Formula	Space group	Case	Method	Theoretical smallest valence-to-conduction band gap at the same k-point [eV]	expt.
InAl3PSb3	R3m, no. 160	same cell size and shape as GaAl3PSb3	HSE06	1.142	-
ordered In0.5Al0.5P	P-4m2, no. 115	(001) in-plane biaxial strain of +3%	GW (G0W0@r²SCAN)	2.496	In0.5Al0.5P (zincblende random alloy, F-43m): smallest direct gap 2.6 eV (film, low-temperature optical absorption)
LiBaScSb2	I-4m2, no. 119	-	r²SCAN	0.872	-
Sc2S2Se	Immm	-	rev-vdW-DF2	1.489	-
NbFeP	F-43m, no. 216	same cell size and shape as NbFeAs	LDA	1.214	-
SrCaHf2N4	P4mm, no. 99	(001) in-plane biaxial strain of +0.8%	TASK	2.547	-
CuPt-ordered GaP0.5As0.5	-	(0001) in-plane biaxial strain of +0.5%	TPSSh	1.695	GaP0.5As0.5 (alloy, F-43m): smallest direct gap 2.04 eV (polycrystal, 1e+17 carriers per cm³, 300 K, electroreflectance)
ScTaO4 (scandium tantalate)	I-4m2, no. 119	-0.75% uniaxial deformation along [001]	LDA	2.986	-
ZrGe2O6	P-31m, no. 162	shear strain of +2.25% between the [11-20] and [0001] directions	PBEsol	3.685	-
ScInN2	R3m	+1.5% uniaxial strain along [0001], other dimensions held	AM05	1.291	-
4H-SiC	P63mc	+3% biaxial strain in the (10-10) plane	WC	3.099	unstrained SiC (cubic, F-43m): smallest direct gap 6.0 eV (300 K)
InAl4As2Sb3	Cm, no. 8	+2% uniaxial deformation along [010]	CAM-B3LYP	4.349	-